DFT results

Formula, Space group, System, Method, Remark, Result, measured
Al3Cu2Sr, P6/mmm, -, PBEsol, -, density of states within about 0.2 eV of the Fermi energy 0.313 states/eV per atom; arithmetic mean of the Voigt and Reuss shear moduli 59.12 GPa; Hill-averaged Young's modulus 143.4 GPa; stiffness matrix element C11 147.2 GPa; stiffness matrix element C12 45.02 GPa; stiffness matrix element C13 46.46 GPa, -
hexagonal TeZn, P63mc, -, LDA, -, volume 27 A^3/atom, volume = 27.59 Å³/atom (diffraction)
zinc-blende SeZn, F-43m, [110] axis strained uniaxially by +1%, HSE12s, -, computed minimum vertical band gap 2.581 eV, "unstrained SeZn (cubic, F-43m): band gap = 2.67 eV (300 K)"
Hf2S6Zr, Cm, [100] axis strained uniaxially by -1%, PET-OMAD-S (machine-learned potential), -, volume 22 A^3/atom, -
HfScTi4, P-6, -, RPA@r²SCAN, -, formation energy per atom 0.0 eV per atom, -
CsS4TlY2, P-6m2, -, MACE-MPA-0 (machine-learned potential), -, formation energy per atom -1.7 eV per atom, -
CuIn2Zn, P63/mmc, lattice parameters set to IrZnIn2 values, HSE06, -, computed energy gap 0.0 eV, -
ordered Sn0.25Si0.375Ge0.375, Cm, -, vdW-DF3-opt1, -, energy relative to the composition-weighted average of SnSi3 and SnGe3 in their Imm2 forms 8.654 meV atom⁻¹, -
ordered LaPtI0.25Br0.75, Cm, -, PET-OMat-S+D3(BJ) (machine-learned potential), -, K_0 29 GPa, -
C3Nb2Si3W4, P3m1, -, PET-MAD-S 1.6 (machine-learned potential), -, lowest zone-center optical phonon frequency (negative if imaginary) 54.72 cm⁻¹, -
ZrNi2Si2, I4/mmm, -, OFR2, -, density of states within about 0.2 eV of the Fermi energy 0.577 states/eV per atom, -
BaMoPO6, P312, -, HSE06, not the ground state, lowest zone-center optical phonon frequency (negative if imaginary) 92.26 cm⁻¹, -
NbPt, Amm2, [001] axis strained uniaxially by +1%, PET-MAD-S 1.6 (machine-learned potential), -, lowest zone-center optical phonon frequency (negative if imaginary) 80.16 cm⁻¹, -
CaFr2I6Zn, P-3m1, -, r2SCAN, without LO-TO splitting, highest-frequency Γ mode without LO–TO splitting 213 cm⁻¹, -
NbWB2, Pmc21, -, HISS, -, volume 11 A^3/atom, -
LaY2In3, P4/mmm, -, RPA@r²SCAN, doubtful: it includes the strain energy of another functional's geometry, formation energy per atom -0.6 eV per atom, -
kotulskite (PdTe), P63/mmc, "+2.4% uniaxial strain along [1-100], other dimensions held", PET-OMat-S (machine-learned potential), without LO-TO splitting, highest-frequency Γ mode without LO–TO splitting 167 cm⁻¹, -
HfS6Sn2, P-31m, -, LDA, without LO-TO splitting, highest-frequency Γ mode without LO–TO splitting 332 cm⁻¹, -
ordered Na2CdSTe0.5Se0.5, Cm, -, PBEsol, -, formation energy per atom -0.9 eV per atom, -
BiSb2ScSe2Te4, Pm, ε_biax = +1.5% in the (010) plane, r²SCAN+D3(BJ), without LO-TO splitting, highest-frequency Γ mode without LO–TO splitting 232 cm⁻¹, -
AlNbO4, I-4m2, -, PBEsol, -, volume 11 A^3/atom, -
Ag2AlCu, P4mm, -, MS-B86bl, -, volume 15 A^3/atom, -
GaLi2O4V, I-4, -, MACE-MPA-0 (machine-learned potential), -, lowest zone-center optical phonon frequency (negative if imaginary) 169.5 cm⁻¹, -
PdS8SrV2, P-3, -, r2SCAN, -, lowest zone-center optical phonon frequency (negative if imaginary) 37.48 cm⁻¹, -
FrCs3I4, Cmmm, -, r²SCAN+D3(BJ)-ATM, -, formation energy per atom -1.9 eV per atom, -
KLuO2, P63/mmc, -, MVS, -, computed energy gap 4.7 eV, -
NiPdPt8, P4/m, "under biaxial strain of +1.6% in the (001) plane, other dimensions fixed", HSE06, -, density of states within about 0.2 eV of the Fermi energy 0.494 states/eV per atom; spin polarization around the Fermi energy -42.84 %; maximum local spin moment 1.509 μ_B, -
BaNiPdSi, R3m, -, PBEsol, -, "product of resistivity and electron mean free path, averaged over directions 10.95 10⁻¹⁶ Ω m²; basal-plane resistivity scaling figure of merit (ρ_0λ) 7.874 10⁻¹⁶ Ω m²; (ρλ)_c 49.96 10⁻¹⁶ Ω m²; Voigt-Reuss-Hill Poisson ratio ν_VRH 0.349; longitudinal sound speed in the polycrystalline material 3.958 km/s; aggregate shear-wave velocity V_S 1.904 km/s", -
RuSi2W, P-6m2, -, PET-OMAD-S (machine-learned potential), -, volume 14 A^3/atom, -
Al5CoPt, Cm, lattice parameters set to CoNiAl5 values, SCAN, -, computed energy gap 0.0 eV, -
CaLa2NSi, P4/mmm, -, r2SCAN, -, lowest zone-center optical phonon frequency (negative if imaginary) 70.71 cm⁻¹, -
In2MgS2Se2, P1, -, r2SCAN, -, electron effective mass 0.23 m0, -